formula	space group	case	functional	remark	result	experiment
TiNi3	Fm-3m	-	HSE06	-	calculated band gap 0.0 eV	-
TiMg<sub>6</sub>O<sub>8</sub>	Fm-3m	-	PET-OMAD-S (machine-learned potential)	-	volume per atom 10 Å³/atom	-
GaAgSc	P-6m2	-	r2SCAN	-	ΔE<sub>f</sub> -0.5 eV/atom	-
Fe<sub>4</sub>ReV	F-43m	(001) in-plane biaxial strain of -2%	PBEsol	-	volume per atom 11 Å³/atom	-
C<sub>4</sub>H<sub>10</sub>N<sub>12</sub>O<sub>8</sub>	C2/c	-	PET-OMat-S+D3(BJ) (machine-learned potential)	doubtful: it relaxed to a cell whose proportions differ from the given one's by over 8%	volume per atom 10 Å³/atom	volume = 10.27 Å³/atom (296 K, diffraction)
WHfAg<sub>2</sub>O<sub>6</sub>	R3	-	PBEsol	doubtful: two programs disagree under PBEsol	median photon energy of the optical transitions 5.523 eV	-
Al<sub>2</sub>NiTi	P4/mmm	-	MS-PBEl	-	volume per atom 14 Å³/atom	-
C8H9BrN2O3	P-1	-	SCAN+rVV10	doubtful: it includes the strain energy of another functional's geometry	ΔE<sub>f</sub> -0.4 eV/atom	-
ordered Sn<sub>2.5</sub>Si<sub>0.5</sub>C<sub>2</sub>	R3m	external pressure of 4 GPa	r²SCAN+rVV10	-	unit-cell parameter a 3.080 angstrom; cell length c 59.64 angstrom; density 6.808 g/cc; mean nearest-neighbour (NN) spacing 2.185 angstrom; shortest C–neighbor distance in the first coordination shell 1.499 angstrom; maximum first-shell bond length around carbon 1.864 angstrom	-
NiAs-type BaO	P63/mmc	-	rigid-ion Morse (force field)	-	volume per atom 21 Å³/atom	-
Mo<sub>3</sub>NbSSe<sub>7</sub>	Pm	-	r²SCAN+D3(BJ)	-	ΔE<sub>f</sub> -0.8 eV/atom	-
HfIn<sub>2</sub>Cl<sub>6</sub>	P-3m1	-	SCAN+rVV10	-	calculated band gap 3.3 eV	-
Ge<sub>2</sub>Sn<sub>3</sub>C<sub>3</sub>	Pm	under uniaxial strain of -0.75% in the [100] direction	r2SCAN	-	unit-cell parameter a 5.290 angstrom; b 3.678 angstrom; cell length c 7.336 angstrom; density 6.254 g/cc; mean nearest-neighbour (NN) spacing 1.971 angstrom; shortest C–neighbor distance in the first coordination shell 1.539 angstrom	-
GaFe<sub>6</sub>Ge	P4/mmm	-	SevenNet-0 (machine-learned potential)	-	frequency of the lowest Γ-point optical mode (negative values denote imaginary frequencies) 50.78 cm⁻¹	-
AlB2-type TaB<sub>2</sub>	P6/mmm	(10-10) in-plane biaxial strain of +1.5%	PBEsol	-	volume per atom 9 Å³/atom	unstrained TaB2 (P6/mmm): volume = 8.81 Å³/atom (diffraction)
VPtSe3Te	Cm, #8	(100) biaxial strain, ε = +3%	r²SCAN+D3(BJ)	-	maximum local spin moment 1.449 μ_B; strain-induced change in total energy 15.43 meV atom⁻¹; avg. in-plane stress (+ = tension) 3.423 GPa	-
Pb2MgS3	Amm2	-	SevenNet-0 (machine-learned potential)	-	volume per atom 25 Å³/atom	-
Y<sub>5</sub>C	R-3m	-	PBEsol	-	volume per atom 27 Å³/atom	-
RhZnSi<sub>2</sub>	P4/nmm	under uniaxial strain of +4.5% in the [010] direction	PET-OMAD-S (machine-learned potential)	-	volume per atom 14 Å³/atom	-
Pb<sub>2</sub>CuAgBa	P4/nmm	-	HSE12	-	calculated band gap 0.0 eV	-
AlGaSc<sub>2</sub>N<sub>4</sub>	I-4	+3% strain along [110], no Poisson relaxation	evGW0@r²SCAN	-	calculated smallest direct gap 4.301 eV	-
GaAl<sub>3</sub>N<sub>3</sub>P	P1	-	PET-MAD-S 1.6 (machine-learned potential)	-	Voigt–Reuss–Hill shear modulus 88.10 GPa; Hill Young's modulus E<sub>H</sub> 222.9 GPa; Γ-point frequency of the computational cell's topmost phonon branch 729.2 cm⁻¹; configurational energy (Pm ordering taken as zero) -20.87 meV atom⁻¹; isotropic Poisson ratio (VRH) 0.265; calculated Vickers hardness (empirical relation) 13.30 GPa	-
Al<sub>4</sub>In<sub>2</sub>As<sub>5</sub>P	P3m1	-	SOGGA	-	hole effective mass (harmonic mean over directions) 0.209 m₀; Voigt–Reuss–Hill shear modulus 33.05 GPa; Hill Young's modulus E<sub>H</sub> 85.59 GPa; second-order elastic constant C<sub>11</sub> 117.1 GPa; second-order elastic constant C<sub>12</sub> 50.20 GPa	-
PtRh<sub>6</sub>Co	P4/mmm	-	BEEF-vdW	-	total magnetic moment per atom 0.0 μ_B/atom	-
As4Te3	R-3m	-	LDA	-	D(E) averaged from about 0.4 eV below to about 0.4 eV above E<sub>F</sub> 0.195 states/eV per atom	-
Li<sub>6</sub>PO<sub>5</sub>Cl	F-43m	-	r²SCAN0	-	calculated band gap 8.5 eV	-
AlGa<sub>2</sub>B<sub>2</sub>P<sub>5</sub>	R3m	under uniaxial strain of -2% in the [0001] direction	PBEsol	-	volume per atom 16 Å³/atom	-
Ba4Ga3Pb	Pmm2	-	PBEsol	-	D(E) averaged from about 0.2 eV below to about 0.2 eV above E<sub>F</sub> 1.060 states/eV per atom	-
C3H5N9	P-1	-	evGW0@r²SCAN	-	calculated band gap 6.8 eV	-
C<sub>4</sub>H<sub>7</sub>I<sub>2</sub>NS<sub>2</sub>	Cc	external pressure of 10 GPa	MACE-MPA-0+D3(BJ) (machine-learned potential)	-	volume per atom 11 Å³/atom	C4H7I2NS2 (Cc) at ambient pressure: volume = 15.58 Å³/atom (293 K, diffraction)
Hf3Pd2Al3	P-62m	-1% uniaxial strain along [1-100]	HSE06	-	calculated band gap 0.0 eV	-
TiGdO<sub>3</sub>	P6<sub>3</sub>/mmc	-	LDA	-	D(E) averaged from about 0.2 eV below to about 0.2 eV above E<sub>F</sub> 0.852 states/eV per atom; DOS spin polarization near E<sub>F</sub> -58.75 %; maximum local spin moment 6.789 μ_B	-